First-principles data

compound  symmetry  measured  functional  result
tolovkite (IrSbS)  P213  -  DFT-HSE06  calculated min. direct gap 2.32 eV
Rb2Cu2GeS4  C222  -  DFT-HSE06  calculated min. direct gap 1.96 eV
Hg2IBr  I4mm  -  DFT-HSE06  calculated min. direct gap 2.89 eV
Ga2MgS4  I-42m  -  DFT-HSE06  calculated min. direct gap 3.28 eV
TlC4N3  R-3c  -  DFT-HSE06  calculated min. direct gap 3.97 eV
Cl2OPd2  I41/amd  -  DFT-HSE06  calculated min. direct gap 2.75 eV; ρ 4.93 g cm⁻³; decomposition energy ΔEd (compound minus competing phases) 4 meV atom⁻¹
IrKTe2  P-3m1  -  r2SCAN+rVV10  calculated min. direct gap 1.34 eV
K2RhInH6  R3m  -  DFT-HSE06  calculated min. direct gap 2.45 eV; ρ 3.21 g cm⁻³; decomposition energy ΔEd (compound minus competing phases) 127 meV atom⁻¹
CuSbTe2  R3m  -  DFT-HSE06  calculated min. direct gap 0.84 eV; ρ 6.29 g cm⁻³
Br2CsInS  Cm  -  r2SCAN+rVV10  calculated min. direct gap 2.98 eV
Cs2CdTe2  Ibam  -  DFT-HSE06  calculated min. direct gap 2.87 eV
AlCuSSe  I212121  -  DFT-HSE06  calculated min. direct gap 2.63 eV
La2O2Se  I4/mmm  -  DFT-r2SCAN  calculated min. direct gap 3.00 eV
ISb  C2/m  -  DFT-HSE06  calculated min. direct gap 1.31 eV
InSbSe  P3m1  -  DFT-HSE06  calculated min. direct gap 0.36 eV
Cs2AuScI6  P4/mmm  -  r2SCAN+rVV10  calculated min. direct gap 1.60 eV
CdCrSe2  I212121  -  DFT-HSE06  calculated min. direct gap 1.12 eV
FHg  I4/mmm  -  DFT-HSE06  calculated min. direct gap 3.67 eV
CsHfF5  Pnma  -  DFT-HSE06  calculated min. direct gap 9.25 eV
BeNaSb  P63/mmc  density 3.71 g/cm³ (Ni2In type, directly measured density)  DFT-HSE06  calculated min. direct gap 2.12 eV; ρ 3.69 g cm⁻³; decomposition energy ΔEd (compound minus competing phases) -4 meV atom⁻¹
Cu3S2Tl  C2/m  -  DFT-HSE06  calculated min. direct gap 1.32 eV; calculated energy gap including spin-orbit interaction 1.00 eV
AsIr2SbZr2  P-4m2  -  DFT-HSE06  calculated min. direct gap 1.58 eV
Al2As4Zn  P21  -  DFT-HSE06  calculated min. direct gap 1.95 eV
Na2Te4O9  P-1  -  DFT-HSE06  calculated min. direct gap 4.39 eV
I2La2O4Si  P21/c  -  DFT-HSE06  calculated min. direct gap 4.57 eV
BiNaS2  I41/amd  BiNaS2 (alloy, Fm-3m): band gap 1.4 eV (nanostructure, optical absorption)  DFT-HSE06  calculated min. direct gap 1.30 eV
FLuO3Se  P21/m  -  DFT-HSE06  calculated min. direct gap 5.42 eV
PbS4Sr3  P4/mmm  -  DFT-HSE06  calculated min. direct gap 1.97 eV; calculated energy gap including spin-orbit interaction 1.47 eV
BaH6IrRb  P4/nmm  -  DFT-HSE06  calculated min. direct gap 4.44 eV
LiThCuP2  P3m1  -  DFT-r2SCAN  calculated min. direct gap 1.18 eV
HfSeS  F-43m  -  DFT-HSE06  calculated min. direct gap 0.99 eV
CrF4Tl  P4/mmm  -  DFT-HSE06  calculated min. direct gap 4.91 eV